Calculated properties

Calculations on RuRhNiAl3 in P4mm with r²SCAN (remark: doubtful: it includes the strain energy of another functional's geometry) yield a ΔH$_f$ of -0.9 eV atom⁻¹.
With GGA-PBEsol, we obtain for Pd5 Pt1 Si3 in Amm2 (+2.25% uniaxial strain parallel to [001]) a computed bandgap of 0.0 eV.
Calculations on In1 Na1 O1 in P4/mmm ((001) biaxial strain, ε = -1%) with rev-vdW-DF2 yield an atomic volume of 17 Å³ per atom.
Calculations on Cr1 Cu1 S2 in R3m ((0001) biaxial strain, ε = +1%) with r²SCAN yield an a of 3.547 angstrom, a c of 18.23 angstrom, a volumetric mass density of 4.506 g cm⁻³, a mean nearest-neighbour (NN) spacing of 2.286 angstrom, a minimum first-shell distance around S of 2.189 angstrom and a maximum distance from S to its first-shell neighbors of 2.510 angstrom. Experiment gives unstrained Cr1 Cu1 S2 (R3m) a = 3.473, c = 18.616 Å (4 K, diffraction).
Calculations on Cd1 O3 Sn1 Zn1 in P4mm with rev-vdW-DF2 yield a ΔH$_f$ of -1.1 eV atom⁻¹.
Calculations on a 2D slab of As1 P1 (biaxially strained in plane by +1.5%) with PBE+D3 yield an ionisation energy of 4.7 eV.
With GGA-PBE, we obtain for Al1 In1 Mg1 O4 in R3m (shear strain of +4.5% between the [11$\bar{2}$0] and [0001] directions) a mean nearest-neighbour (NN) spacing of 1.958 angstrom, a minimum first-shell distance around In of 2.185 angstrom and a maximum distance from In to its first-shell neighbors of 2.241 angstrom.
Calculations on YTaO4 in C2/m with LDA yield an electron effective mass of 1.07 m_0.
Calculations on O4 Si1 Ti1 in Cmmm with WC (remark: without LO-TO splitting) yield a highest Γ-point phonon frequency of 853 cm⁻¹.
With PBE+U, we obtain for Co4 Cr3 O12 Y1 in Im$\bar{3}$ an a of 7.240 angstrom.
With PBE+D3(BJ), we obtain for As1 Sb1 Se1 Te2 in R3m (remark: doubtful: the gap is so narrow that the bands may be inverted) a directionally averaged hole effective mass (harmonic mean) of 0.122 m_0.
Calculations on Cd3 Y1 in Fm$\bar{3}$m (at 3 GPa) with LDA yield an atomic volume of 20 Å³ per atom. Measurements on Cd3 Y1 (Fm-3m) at ambient pressure find a volume of 25.45 Å³/atom (diffraction).
Calculations on Fe1 K1 S1 Se1 in Cc with GGA-PBEsol (remark: not the ground state) yield a N(E) within ~0.2 eV of E$_F$ of 0.468 states/eV per atom, a spin polarisation in the vicinity of the Fermi level of 36.56 % and a largest single-site spin moment (m$_{max}$) of 2.248 μB.
With vdW-DF-cx, we obtain for Zn2Cd3Sn3O8 in P4mm (at 1 GPa) an atomic volume of 15 Å³ per atom.
With PET-OMat-S (machine-learned potential), we obtain for Co2 Mg1 S2 Sn2 in C2/m (biaxially strained by -4.5% in the (001) plane, cell otherwise fixed) an elastic strain energy of 37.08 meV/atom and an avg. in-plane stress (+ = tension) of -8.617 GPa.
Calculations on bromellite (BeO) ((0001) biaxial strain, ε = -1%) with LDA yield an atomic volume of 7 Å³ per atom. Experimentally, unstrained BeO (P63mc) has a volume of 6.90 Å³/atom (diffraction).
With GGA-PBEsol, we obtain for Co2 Ni2 Pt1 in R3m ((0001) biaxial strain, ε = +2.4%) a net magnetization of 1.0 μB per atom.
Calculations on PdCoO$_2$ delafossite (-4.5% uniaxial strain parallel to [1$\bar{1}$00]) with GGA-PBEsol yield an a of 2.732 angstrom, a c of 17.77 angstrom, a volumetric mass density of 8.306 g cm⁻³, a mean nearest-neighbour (NN) spacing of 1.891 angstrom, a minimum first-shell distance around O of 1.859 angstrom and a maximum distance from O to its first-shell neighbors of 1.986 angstrom. When unstrained PdCoO2 (delafossite 3R, R-3m) is measured, a = 2.831, c = 17.746 Å (hexagonal setting, powder X-ray diffraction).
With GGA-PBE, we obtain for Al1 Ga1 N3 Sc1 in I4mm (remark: doubtful) an electron effective mass of 0.26 m_0.
With GGA-PBEsol, we obtain for Ge2 Ni1 Pt3 Si2 in Pm ((001) biaxial strain, ε = -3%) a maximum distance from Pt to its first-shell neighbors of 2.963 angstrom and an ε$_⊥$ (normal to the (001) plane) of 3.608 %.
With PET-OMat-S (machine-learned potential), we obtain for beta-Sn$_3$N$_4$ in P6$_3$/m a lowest optical-branch frequency at the BZ center (negative for an imaginary mode) of -148.2 cm⁻¹.
Calculations on Cd1 Mg1 O6 Zn4 in Cm (shear strain of +5.4% between the [001] and [010] directions) with GGA-PBEsol yield a mean nearest-neighbour (NN) spacing of 1.981 angstrom, a minimum first-shell distance around Zn of 1.937 angstrom and a maximum distance from Zn to its first-shell neighbors of 1.998 angstrom.
Calculations on Ge1 Si1 in P6$_3$/mmc with PET-OMat-S (machine-learned potential) yield an atomic volume of 18 Å³ per atom.
Calculations on C2 Mo1 Si1 in P6$_3$mc ((0001) biaxial strain, ε = -2%) with MACE-MPA-0 (machine-learned potential) yield a lowest optical-branch frequency at the BZ center (negative for an imaginary mode) of 81.16 cm⁻¹.
Calculations on Mo1 O6 W1 in P4cc with GGA-PBEsol yield an a of 5.212 angstrom, a c of 7.933 angstrom, a volumetric mass density of 5.790 g cm⁻³, a mean nearest-neighbour (NN) spacing of 1.817 angstrom, a minimum first-shell distance around W of 1.767 angstrom and a maximum distance from W to its first-shell neighbors of 1.902 angstrom.
With GGA-PBEsol, we obtain for a sheet of CoCrCl6 (on the lattice of TiCrCl6) an ionisation energy of 6.5 eV.
Calculations on a 2D slab of Bi1 Sb5 Se9 (+2.4% in-plane uniaxial strain perpendicular to the shortest lattice vector) with WC yield an ionisation energy of 5.5 eV.
With GGA-PBEsol, we obtain for IrTe2 in C2/m (+2% biaxial strain in the (001) plane) a N(E) within ~0.2 eV of E$_F$ of 0.194 states/eV per atom, an elastic strain energy of 11.40 meV/atom and an avg. in-plane stress (+ = tension) of 3.850 GPa.
With PET-OMAD-S (machine-learned potential), we obtain for Ag1 C12 Cd1 in P6/mmm a lowest optical-branch frequency at the BZ center (negative for an imaginary mode) of -41.17 cm⁻¹.
Calculations on KScZr2O6 in P4/mmm with GGA-PBEsol yield a ΔH$_f$ of -2.9 eV atom⁻¹.
With r²SCAN+rVV10, we obtain for cubic SrTiO$_3$ in Pm$\bar{3}$m an atomic volume of 12 Å³ per atom. In the lab, it shows a volume of 11.91 Å³/atom (diffraction).
With Stillinger-Weber (force field), we obtain for S1 Se1 Zn2 in P3m1 an atomic volume of 21 Å³ per atom.